Computed values

Calculations on tetragonal SmSF (space group P4/nmm) with r2SCAN meta-GGA yield a calculated Eg of 0.00 eV. When it is measured, the band gap is 2.53 eV (optical absorption edge).

Calculations on tin-site arsenic in tetragonal Pd9CuSn2 (space group P4/mmm) (substitution level 1/4) with HSE06 hybrid DFT yield a N(E) within ~0.4 eV of EF of 0.543 states/eV per atom.

With vdW-DF2, we obtain for platinum-site titanium in NiAs-type PtSn (substitution level 1/16) (remark: doubtful: it includes the strain energy of another functional's geometry) a ΔE_sub of 0.47 eV.

Calculations on a (110)-oriented surface of orthorhombic Sr2IrGe (space group Amm2) (9.5-Å-thick slab) with r2SCAN+SOC (remark: doubtful: it includes the strain energy of another functional's geometry) yield a surface energy γ of 0.80 J/m².

Calculations on tetragonal ZrPdHg2 (space group P4/mmm) with DFT (PBEsol) yield a N(E) within ~0.4 eV of EF of 0.874 states/eV per atom.

Calculations on monoclinic SnGeC8 (space group Cm) with PET-MAD-S 1.6 (machine-learned potential) yield a bulk modulus K of 266 GPa.

With HSE06 hybrid DFT, we obtain for a (100)-oriented surface of monoclinic CdHg2Zn2Te5 (space group C2) (5.0-Å-thick slab) a calculated Eg of 2.59 eV.

With r2SCAN0, we obtain for a neutral tellurium-on-selenium antisite (site 1 of 3) in rhombohedral CdZn6Se3Te4 (space group R3m) (periodic cell with 42 atoms) a calculated largest energy gap near the Fermi level of 2.056 eV and a calculated electronic gap between occupied and empty levels of 2.056 eV.

Calculations on a neutral In vacancy (site 4 of 7) in In7As3Sb4 (space group Cm) (42-atom cell) with HSE06 hybrid DFT (remark: doubtful: the moment doesn't fit the electron count, so bands are partly filled on this k-mesh) yield a calculated electronic gap between occupied and empty levels of 0.000 eV, a net μ_spin per cell of 0.502 μB and a maximum site-projected spin moment of 0.086 μB.

Calculations on manganese-site magnesium in cubic MnPdCu4 (space group F-43m) (substitution level 1/4) with PET-OMat-S (machine-learned potential) yield a ΔE_sub of -0.90 eV.

Calculations on vanadium-site tungsten in cubic VNi7 (space group Fm-3m) (substitution level 1/4) with r2SCAN meta-GGA (remark: doubtful) yield an a of 7.020 Å, a doped-site bond distance d_avg, averaged over the 12 nearest neighbours of 2.500 Å and a volume change per atom of 0.846 %.

With r2SCAN meta-GGA, we obtain for germanium-site aluminum in tetragonal Sr2Cu3Ga4Ge (space group P-4m2) (substitution level 1/4) a ΔE_sub of -0.21 eV.

Calculations on Ca substituting for Ba in Ba2Au4Ga3Sb (space group C222) (1 in 6) with vdW-DF-cx yield a N(E) within ~0.4 eV of EF of 0.463 states/eV per atom.

Calculations on nitrogen-site oxygen (next to 4 Hf and 2 W) in tetragonal HfW3N2 (space group P4mm) (substitution level 1/8) with DFT (PBEsol) yield a N(E) within ~0.4 eV of EF of 0.334 states/eV per atom.

With HSEsol, we obtain for hexagonal TaRu3 (space group P6_3/mmc) a N(E) within ~0.4 eV of EF of 0.782 states/eV per atom.

With r2SCAN meta-GGA, we obtain for Mg2PtPd (space group Cmmm) an a of 6.045 Å, a length of lattice vector b of 6.832 Å and a cell parameter along the c axis of 3.008 Å.